Simulation summary

Crystal & Space group & System & Theory & Remark & Result & measured \\
\hline
L12 Ni3Fe & Pm-3m & on the lattice of Ni3Al & DFT-PBEsol & - & mean distance to the nearest neighbour 2.488 Å; mean distance from the Fe site to its 12 nearest neighbours 2.488 Å & - \\
Nb$_{2}$Se$_{2}$STe & - & 2D form, in-plane uniaxial ε = -1%, ⊥ shortest lattice translation & DFT-PBE & doubtful & work function 5.22 eV & - \\
NbWO$_{5}$ & I4mm & - & DFT-PBEsol & - & volume 18.3 Å³/atom & - \\
Hf2InC MAX phase & P63/mmc & +2.4% uniaxial strain along [1-100] & DFT-PBE & - & calculated band gap 0.00 eV & unstrained Hf2InC (211 MAX phase, P63/mmc): band gap = 0 eV (a metal, no gap) \\
ordered MoSe$_{0.5}$Te$_{1.5}$ & P3m1 & +0.75% isotropic strain within the (0001) plane & DFT-HSE06 & - & calculated band gap 0.92 eV & - \\
SrZnAsI & Pmm2 & - & DFT-PBEsol & - & lattice constant a 4.328 Å; lattice constant b 5.118 Å; lattice constant c 6.705 Å; density 3.967 g/cm³; mean distance to the nearest neighbour 2.721 Å & - \\
ordered Zr$_{0.5}$Ti$_{0.5}$Si & Pmn2$_{1}$ & at 5 GPa & DFT-PBE & - & longest distance from Si to its first shell of neighbours 2.917 Å; change in volume -3.225 % & - \\
t-ZrO$_{2}$ & - & +1.2% isotropic strain within the (001) plane & GW (G₀W₀@LDA) & - & calculated band gap 5.43 eV & unstrained ZrO2 (tetragonal, P42/nmc): band gap = 5.8 eV \\
BaCaSn$_{2}$O$_{6}$ & P4/mmm & lattice parameters set to SrCaSn$_{2}$O$_{6}$ values & PW91 & doubtful & hole mass (harmonic mean over directions) 1.061 m_e & - \\
Pd2GeSi & Pmm2 & - & PET-OMat-S (machine-learned potential) & - & lowest optical phonon at the zone centre (negative if imaginary) 54.43 cm⁻¹ & - \\
Ba$_{4}$Zr$_{3}$SnO$_{12}$ & P4/mmm & - & PBE0@PBE & - & calculated smallest direct gap 5.455 eV & - \\
Ba$_{2}$ZnMoO$_{6}$ & Fm$\bar{3}$m & at 4 GPa & HSE06@PBE & - & calculated smallest direct gap 4.138 eV & - \\
trigonal CsI2Tl & P-3m1 & - & DFT-PBE & - & density 4.675 g/cm³; mean distance to the nearest neighbour 3.685 Å; lattice constant a 5.185 Å; lattice constant c 9.019 Å; mean distance from the I site to its 6 nearest neighbours 3.752 Å & - \\
Ga5SbN4As2 & P3m1 & on the lattice of Ga5AlN4As2 & DFT-PBEsol & - & density of states within about 0.4 eV of the Fermi level 0.185 states/eV per atom & - \\
VN & P6$_{3}$/mmc & -2% isotropic strain within the (0001) plane & GFN1-xTB (tight binding) & - & energy relative to the unstrained cell 2.135 meV/atom; mean in-plane stress, positive in tension -4.635 GPa & - \\
HfZr2TaSi4 & Pmmm & - & DFT-r2SCAN & - & density of states within about 0.2 eV of the Fermi level 0.449 states/eV per atom & - \\
CrS$_{2}$ & P$\bar{3}$m1 & [1$\bar{1}$00] axis strained uniaxially by +1.2% & rev-vdW-DF2 & - & volume 16.8 Å³/atom & - \\
AlBAs2 & I212121 & - & DFT-r2SCAN & - & mean electron effective mass 0.35 m_e & - \\
YInAlN$_{3}$ & Amm2 & - & DFT-HSE06 & - & calculated smallest direct gap 1.099 eV & - \\
cubic Heusler Mn$_{3}$Ge & - & - & PET-OMat-S (machine-learned potential) & - & volume 11.8 Å³/atom & - \\
GaAlSb2 & P3m1 & - & MACE-MPA-0 (machine-learned potential) & - & volume 29.9 Å³/atom & - \\
diamond (C) & - & at 4 GPa & DFT-PBE & - & volume 5.7 Å³/atom & C (Fd-3m) at ambient pressure: volume = 5.67 Å³/atom (323 K, diffraction) \\
ScCrGe$_{2}$ & Cmcm & - & DFT-PBEsol & - & density 5.745 g/cm³; mean distance to the nearest neighbour 2.439 Å; lattice constant a 4.020 Å; lattice constant b 15.23 Å; lattice constant c 4.573 Å; mean distance from the Sc site to its 15 nearest neighbours 3.193 Å & - \\
Ti$_{4}$N$_{4}$Cl$_{3}$Br & - & 2D form & PET-MAD-S 1.6 (machine-learned potential) & - & mean in-plane Young's modulus of the sheet 141.9 N/m & - \\